DFT results

DFT (PBE) gives B20 CoGe (under 15 GPa pressure) a lowest optical phonon at the zone centre (negative if imaginary) of 152.8 cm⁻¹. DFT-LDA predicts that Hf3TiC3N (space group R3m) has a density of states within about 0.2 eV of the Fermi level of 0.194 states/eV per atom. DFT (PBEsol) gives Cr2Te3 (space group P-31c) (+3% biaxial strain in the (0001) plane) a lattice constant a of 6.965 Å, a lattice constant c of 11.63 Å, a density of 6.620 g/cm³, a mean distance to the nearest neighbour of 2.707 Å, a shortest distance from Te to its first shell of neighbours of 2.703 Å and a longest distance from Te to its first shell of neighbours of 2.764 Å. In experiments on unstrained Cr2Te3 (P-31c), the density is 7 g/cm³. In experiments on unstrained Cr2Te3 (trigonal, P-31c), a = 6.799, c = 12.107 Å (300 K, powder XRD). revTPSS gives Ge2BiSb3Te8 (space group Pm) (remark: doubtful: it includes the strain energy of another functional's geometry) a formation energy of -0.01 eV per atom. DFT (PBE) gives GeSc2Te4 (space group I-4m2) (remark: doubtful: the gap is so narrow that the bands may be inverted) a mean electron effective mass of 0.41 electron masses. GW (G₀W₀@PBE) gives AlN (space group Fm-3m) a calculated band gap of 6.05 eV. In experiments on AlN (P63mc), the band gap is 6.0 eV (direct). vdW-DF-C09 predicts that CuMnPb2O4 (space group P4/mmm) has a largest spin moment on one atom of 3.371 μB. r2SCAN+D4 gives GaAl4P4As (space group R3m) (at 8 GPa) a mean electron effective mass of 0.31 electron masses. DFT (PBEsol) gives PdLi2 (space group P6/mmm) a formation energy of -0.33 eV per atom. DFT (PBE) predicts that TiO2 (anatase) has a formation energy of -3.07 eV per atom. Measurements on it find a formation enthalpy of -941.4 kJ/mol (anatase, 298 K). DFT-LDA predicts that PtCuAl4 (space group P4/mmm) (at 6 GPa) has a density of states within about 0.2 eV of the Fermi level of 0.346 states/eV per atom. DFT (PBE) predicts that Ge2Si (space group I4/mmm) has a density of states within about 0.2 eV of the Fermi level of 0.428 states/eV per atom and a mean Fermi velocity of 11.99 10⁵ m/s. PBEsol+D3(BJ) predicts that Cd3Se2Te (space group P3m1) (under biaxial strain of +1% in the (0001) plane) has an energy relative to the unstrained cell of 1.337 meV/atom and a mean in-plane stress, positive in tension of 0.821 GPa. MACE-MPA-0+D3(BJ) (machine-learned potential) predicts that ZnO has a lowest optical phonon at the zone centre (negative if imaginary) of 91.22 cm⁻¹. DFT-LDA predicts that MoN (space group F-43m) has a volume of 11.9 Å³ per atom. In the lab, MoN (P63mc) shows a volume of 10.01 Å³/atom (diffraction). LDA (VWN) gives AlRu2Nb (space group P4/mmm) a density of states within about 0.2 eV of the Fermi level of 0.307 states/eV per atom and a mean Fermi velocity of 4.516 10⁵ m/s.